Computed values

| formula | symmetry | system | functional | remark | result | measured |
|---|---|---|---|---|---|---|
| trigonal InGa₂P₃ | P3m1, trigonal | - | DFT (PBE) | - | enthalpy of formation -0.33 eV/atom | - |
| InGaPSb | Pmm2 | +2% biaxial strain in the (001) plane, other dimensions held | B3PW91 | doubtful: the run may have ended in a false, metastable or unconverged electronic or spin state | computed smallest direct gap 0.405 eV | - |
| trigonal As₂AlB₃N₆ | P3m1, trigonal | - | rev-vdW-DF2 | - | near-Fermi-level density of states (DOS, window half-width ≈ 0.4 eV) 0.190 states/eV per atom | - |
| NbN | Fm-3m | - | PET-OMat-S (machine-learned potential) | - | volume 11.1 A^3/atom | volume = 10.50 Å³/atom (diffraction) |
| layered LCO | R3̄m, rhombohedral | - | BLYP | - | m_e* 1.52 m_e | - |
| hexagonal ZnAl₂GeO₆ | P6̄m2, hexagonal | 3 GPa | r²SCAN+D3(BJ) | - | volume 10.0 A^3/atom | - |
| WReO₆ | - | nanosheet, in-plane ε_xx = ε_yy = +4.8% | DFT (PBE) | without LO-TO splitting | top zone-centre optical mode 1031 cm^-1 | - |
| hexagonal Ni₇Al₂Ga₂ | P6̄m2, hexagonal | under biaxial strain of -2% in the (0001) plane | PET-OMat-S (machine-learned potential) | - | strain energy E_s 11.77 meV/atom; average in-plane stress (tensile positive) -7.856 GPa | - |
| rhombohedral Al₂O₃ (aluminum oxide) | R3m, rhombohedral | +2.4% axial strain along [0001] at fixed cross-section | PET-MAD-S 1.6+D3(BJ) (machine-learned potential) | - | strain energy E_s 6.722 meV/atom; uniaxial stress (tension positive) 9.689 GPa | - |
| tetragonal SiGa | I4̄m2, tetragonal | - | PW91 | - | volume 17.5 A^3/atom | - |
| marcasite-type ruthenium diantimonide | - | - | PET-MAD-S 1.6+D3(BJ) (machine-learned potential) | without LO-TO splitting | top zone-centre optical mode 244 cm^-1 | - |
| tetragonal LaScNiO₄ | I4mm, tetragonal | - | DFT (PBEsol) | - | a-axis length 3.681 Å; lattice parameter c 12.01 Å; ρ 6.260 g cm⁻³; average nearest-neighbor distance 1.975 Å; distance from scandium to the closest atom in its first coordination shell 2.030 Å; maximum distance from Sc to its first-shell neighbors 2.030 Å | - |